PBEsol run on Ag1 Br2 Li3 (space group I4/mmm) finished: lowest optical phonon frequency at Γ (imaginary shown as negative) = 32.46 cm-1
vdW-DF-C09 run on cubic cadmium peroxide (space group Pa-3), ε_biax = -2.4% in the (110) plane finished: V/N = 12 Å^3/atom
mBEEF run on As1 Na1 S2 (space group R-3m) finished: V/N = 20 Å^3/atom [experiment: As1 Na1 S2 (P21/c): volume = 23.00 Å³/atom (diffraction)]
r2SCAN+rVV10 run on S2 Te2 Ti1 W1 (space group P-6m2) (remark: without LO-TO splitting) finished: highest-frequency Γ mode without LO–TO splitting = 366 cm-1
LDA run on Ba1 Br8 Pb2 Sr1 (space group P-1) (remark: doubtful) finished: me* = 0.53 m₀
HSE06 run on Ag1 F5 Ga1 Rb1 (space group Pmmm), same cell size and shape as RbKGaF5 finished: computed minimum direct band gap = 5.225 eV
r2SCAN run on Al1 Ba1 Ga3 (space group I4mm) finished: basal-plane ρe-ph at 300 K = 18.92 μΩ·cm, phonon-induced electrical resistivity in the c direction at 300 K = 41.98 μΩ·cm, electron-phonon coupling strength λ = 0.431, electronic mean free path at T = 300 K = 9.104 nm
r2SCAN run on Ag2 Mg1 Si1 Te4 (space group I-4) finished: hole eff. mass (directional harmonic avg.) = 0.359 m₀
PBEsol run on Cu1 Fe1 Zn6 (space group P4/mmm) (remark: not the ground state) finished: V/N = 13 Å^3/atom
LDA run on PbZn2HgSe2Te2 (space group Cm) finished: vt (polycrystal) = 1.292 km/s, elastic Debye temperature θD = 142.6 K
PET-OMAD-S (machine-learned potential) run on Cu2 Ge1 P4 Sn1 (space group I-4) finished: V/N = 19 Å^3/atom
PBEsol run on O4 Sn1 V1 (space group I41md) finished: DOS near EF (about ±0.4 eV) = 0.345 states/eV per atom, spin polarization near the Fermi level = 96.43 %, Hill-averaged shear modulus GH = 92.76 GPa, modulus of elasticity (Hill average) = 243.0 GPa, highest Γ-point phonon frequency of the simulation cell = 739.3 cm-1, maximum site-projected spin moment = 0.862 Bohr magnetons
PET-OMat-S (machine-learned potential) run on In1 Nb1 Rh2 Ta1 (space group Cmcm) finished: Hill-averaged shear modulus GH = 37.38 GPa, modulus of elasticity (Hill average) = 103.2 GPa, highest Γ-point phonon frequency of the simulation cell = 229.5 cm-1, excess enthalpy over a mechanical mixture of I4/mmm Ta2Rh2In and I4/mmm Nb2Rh2In = -1.318 meV per atom, Poisson's ratio (Voigt–Reuss–Hill average) = 0.381, polycrystalline P-wave velocity = 4.116 km/s
r2SCAN run on gamma-indium(III) sulfide, same cell size and shape as Y2S3 finished: avg. NN distance rNN = 2.708 Å, mean bond length between the In site and its 7 nearest neighbours = 2.856 Å
r2SCAN run on Hf1 Mo1 S8 Sn2 (space group C2/m), external pressure of 0.5 GPa finished: lattice parameter along the a axis = 12.57 Å, lattice parameter b = 7.384 Å, cell parameter along the c axis = 7.063 Å, D_calc = 4.658 g/cm³, avg. NN distance rNN = 2.483 Å, shortest center-to-vertex distance in the Hf coordination polyhedron = 2.545 Å
HSE06 run on Br2 Ca1 Sr1 (space group R-3m), +3% [1-100] uniaxial strain finished: V/N = 44 Å^3/atom
r2SCAN+SOC run on ZrNb2WP4 (space group Pmm2), on the lattice of TaNb2WP4 finished: DOS near EF (about ±0.2 eV) = 0.334 states/eV per atom
r2SCAN run on Ag1 Cl4 Cu3 (space group I-42m), ε_biax = -1.6% in the (001) plane finished: lowest optical phonon frequency at Γ (imaginary shown as negative) = 10.23 cm-1
PET-OMat-S (machine-learned potential) run on Cu5 Ni1 (space group P2/m) (remark: without LO-TO splitting) finished: highest-frequency Γ mode without LO–TO splitting = 259 cm-1
PBEsol run on Ba2SrIn2AsP3 (space group Cm) finished: enthalpy of formation = -0.8 eV/atom
PET-MAD-S 1.6 (machine-learned potential) run on Mg1 Pb1 S1 Se1 (space group P4/mmm) finished: lowest optical phonon frequency at Γ (imaginary shown as negative) = -134.5 cm-1
PBEsol run on Ru1 Si2 Ti2 (space group Immm), ε_biax = +1.6% in the (001) plane finished: DOS near EF (about ±0.2 eV) = 0.718 states/eV per atom, strain-induced change in total energy = 10.14 meV per atom, average of the two in-plane principal stresses (tension taken as positive) = 6.728 GPa
PET-MAD-S 1.6 (machine-learned potential) run on Cl1 F1 H4 Mg2 Rb2 (space group I4/mmm) finished: enthalpy of formation = -1.1 eV/atom
PBEsol run on hexagonal tungsten disilicide, +0.5% [1-100] uniaxial strain finished: V/N = 13 Å^3/atom [experiment: unstrained WSi2 (I4/mmm): volume = 13.48 Å³/atom (diffraction)]
PBEsol run on C1 Hf1 N1 Nb1 (space group R3m) finished: room-temperature resistivity = 24 μΩ·cm
PBEsol run on Al5 As2 In3 P6 (space group R3m) finished: computed band gap Eg = 0.6 eV
r2SCAN run on Al2 Ga1 Lu2 N5 (space group R-3m), -2.4% [1-100] uniaxial strain finished: cell parameter along the c axis = 37.70 Å, D_calc = 8.656 g/cm³, avg. NN distance rNN = 2.099 Å, shortest center-to-vertex distance in the N coordination polyhedron = 2.050 Å, longest N bond length in the first coordination shell = 2.296 Å, ⟨ε⊥⟩ = 0.750 %
PBEsol run on LiScPb2O6 (space group R3) (remark: doubtful) finished: static relative permittivity = 19
HSE06 run on K1 Mg4 Sb3 (space group R-3m), ε_biax = +2% in the (0001) plane finished: computed band gap Eg = 1.1 eV
PBEsol run on Heusler MnCo2Sn, ε_biax = -1.5% in the (001) plane finished: lowest optical phonon frequency at Γ (imaginary shown as negative) = 201.6 cm-1
r2SCAN run on Cu2 Hf1 S4 Zn1 (space group I-42m), ε_biax = -0.8% in the (001) plane finished: computed minimum direct band gap = 1.497 eV
HSE06 run on Ge3 Si1 V4 Zr4 (space group I4mm) finished: V/N = 17 Å^3/atom